compound; symmetry; case; functional; remark; result; experiment
Sr2Cu2MgO2Se2; I4/mmm, #139; -; DFT-r2SCAN; -; volume 16.8 Å³/atom; -
KCuO; Cmcm, #63; -; DFT-r2SCAN; -; "density 3.090 g/cm³; mean distance to the nearest neighbour 2.108 Å; lattice constant a 5.218 Å; lattice constant b 10.01 Å; lattice constant c 4.881 Å; mean distance from the O site to its 2 nearest neighbours 1.818 Å"; KCuO (KAgO type, I-4m2): density 3.27 g/cm³ (directly measured density)
ScInS2; P63/mmc; -; TM; -; mean electron mass 0.41 m_e; -
KAlO3; P4mm, #99; -; DFT-PBEsol; doubtful: the cell is unstable against strain in DFT; "elastic constant C11 109.3 GPa; elastic constant C12 77.52 GPa; elastic constant C13 47.67 GPa; elastic constant C33 70.51 GPa; elastic constant C44 24.47 GPa"; -
NbRuRhCu; Pmmm, #47; -; DFT-r2SCAN; -; volume 14.0 Å³/atom; -
CaCu2SiP; I4mm, #107; -; DFT-PBEsol; -; "elastic constant C33 211.2 GPa; elastic constant C44 82.58 GPa; Drude plasma energy (mean over directions) 4.688 eV; Drude plasma energy (in the basal plane) 4.863 eV; Drude plasma energy (along c) 4.317 eV; resistivity times mean free path, ρλ (mean over directions) 18.07 10⁻¹⁶ Ω m²"; -
Fe2Pd3Zn; P4/mmm, #123; -; SevenNet-l3i5 (machine-learned potential); without LO-TO splitting; top optical phonon 346 cm-1; -
ZrAs2O6F2; P-3m1, #164; -; r²SCAN+D3(BJ); without LO-TO splitting; top optical phonon 1021 cm-1; -
Cs2SiGeH6; Pm, #6; in the Rb2SiGeH6 lattice; DFT-PBEsol; without LO-TO splitting; top optical phonon 1889 cm-1; -
CdHg2ZnS4; Cm, #8; ε = -1.5% along [100], all other strain components zero; PET-OMat-S (machine-learned potential); without LO-TO splitting; top optical phonon 302 cm-1; -
Hf3TaP4; P3m1, #156; -; TM; -; volume 17.1 Å³/atom; -
MoWO4; P-421m; -; DFT (LDA); -; energy of formation -2.36 eV/atom; -
Sc2GeTe; R3m; -; DFT-PBEsol; -; elastic Debye temperature 303.3 K; -
ordered Mg0.25Hg0.75O; Cmmm, #65; -; DFT-r2SCAN; -; "density of states within about 0.4 eV of the Fermi level 0.120 states/eV per atom; highest zone-centre vibration of the computed cell 425.4 cm⁻¹"; -
Ta5NbIr2Ni4; I4/mmm; -; DFT-r2SCAN; -; "density 15.21 g/cm³; mean distance to the nearest neighbour 2.709 Å; lattice constant a 3.972 Å; lattice constant c 22.38 Å; mean distance from Nb to its 12 nearest neighbours 2.733 Å; mean distance from Ta to its 12 nearest neighbours 2.756 Å"; -
PdPt5Cu2; I4/mmm, #139; -; MGGAC; -; density of states within about 0.2 eV of the Fermi level 0.804 states/eV per atom; -
Pt4Zn3Al; I4/mmm, #139; -; SevenNet-l3i5 (machine-learned potential); without LO-TO splitting; top optical phonon 276 cm-1; -
hexagonal MgB2; -; -; DFT-PBEsol; -; volume 9.5 Å³/atom; volume 9.68 Å³/atom (diffraction)
BeZn4S5; I-4m2; -; DFT-r2SCAN; -; static permittivity 8.4; -
PdAg; Fd-3m, #227; -; PBEsol+SOC; doubtful; density of states within about 0.2 eV of the Fermi level 0.528 states/eV per atom; -
ZnGa2Te4; P-42m, #111; -; DFT-HSE06; -; computed smallest direct gap 1.440 eV; ZnGa2Te4 (defect chalcopyrite, I-4): band gap 1.35 eV (298 K, structure assignment uncertain)
CsRb5Au2Br4; C2/m; -0.5% biaxial strain in the (001) plane; evGW@r²SCAN; -; computed smallest direct gap 6.014 eV; -
SrMg6In2; P4/mmm, #123; -; DFT-PBEsol; without LO-TO splitting; top optical phonon 242 cm-1; -
LiSe8; P-1, #2; -; DFT (LDA); -; energy of formation -0.06 eV/atom; -